DFT results

compound & space group & experimental value & method & remark & result \\
\hline
cubic barium tellurate & F-43m, no. 216 & - & DFT (LDA) & doubtful & m$_h$* (harmonic average over directions) 2.114 m_e \\
Ruddlesden-Popper strontium orthostannate & I4/mmm, no. 139 & Sr2SnO4 (Cmce): optical gap 4.6 eV (roughly, at an unstated temperature, by optical absorption) & DFT-PBE & - & calculated lowest direct band-gap energy E$_{dir}$ 3.287 eV \\